{"formula": "Ga5P2AsSb2", "sg": "I-4m2", "case": "-2% biaxial strain in the (001) plane", "xc": "LDA", "calculated direct band gap [eV]": 0.274}
{"formula": "PtPdFe3", "sg": "I4mm", "xc": "EAM (force field)", "mean atomic volume [A^3/atom]": 12.4}
{"formula": "carbon ditelluride (CTe₂)", "sg": "Pbcn", "xc": "rVV10", "E − E(Pa3̄) [meV per atom]": -2.75}
{"formula": "Cu2HgSiS4", "sg": "I-42m", "case": "at 6 GPa", "xc": "HSE", "calculated direct band gap [eV]": 1.853, "harmonic average of the effective mass of holes over crystal directions [m₀]": 0.587}
{"formula": "arsenic selenide (As₂Se₃)", "sg": "C2/m", "xc": "PET-OMAD-S+D3(BJ) (machine-learned potential)", "mean atomic volume [A^3/atom]": 21.3, "experimental value": "volume 23.13 Å³/atom (diffraction)"}
{"formula": "Eu2AuZn2Sb3", "sg": "P63/mmc", "case": "at 0.5 GPa", "xc": "BEEF-vdW", "total magnetic moment per atom [μB per atom]": 1.75}
{"formula": "PtSi₄Ti₃", "sg": "Pm", "case": "+0.75% uniaxial strain along [001]", "xc": "GGA-PBEsol", "density of electronic states g(E) within roughly 0.2 eV on either side of the Fermi level [states/eV per atom]": 0.635, "energy difference ΔE with respect to the unstrained lattice [meV per atom]": 0.181, "applied uniaxial stress (σ > 0 for tension) [GPa]": 0.681}
{"formula": "O₁₂TaTi₅", "sg": "C2/m", "xc": "PET-OMat-S (machine-learned potential)", "mean atomic volume [A^3/atom]": 11.0}
{"formula": "DyLuNi2Ga4", "sg": "Amm2", "xc": "GGA-PBEsol", "remark": "not the ground state", "formation energy per atom [eV atom⁻¹]": -0.67}
{"formula": "BaO₄PbSn", "sg": "Cmc2₁", "xc": "r²SCAN", "formation energy per atom [eV atom⁻¹]": -2.06}
{"formula": "Sn3Zr2SSe9", "sg": "P3m1", "case": "-1.5% uniaxial strain along [11-20]", "xc": "PET-MAD-S 1.6+D3(BJ) (machine-learned potential)", "energy difference ΔE with respect to the unstrained lattice [meV per atom]": 1.836, "applied uniaxial stress (σ > 0 for tension) [GPa]": -1.555}
{"formula": "Au₃Cd", "sg": "I4/mmm", "case": "-2% uniaxial strain along [110]", "xc": "LDA", "mean atomic volume [A^3/atom]": 17.1, "experimental value": "unstrained Au3Cd (P4/mmm): volume 17.46 Å³/atom (diffraction)"}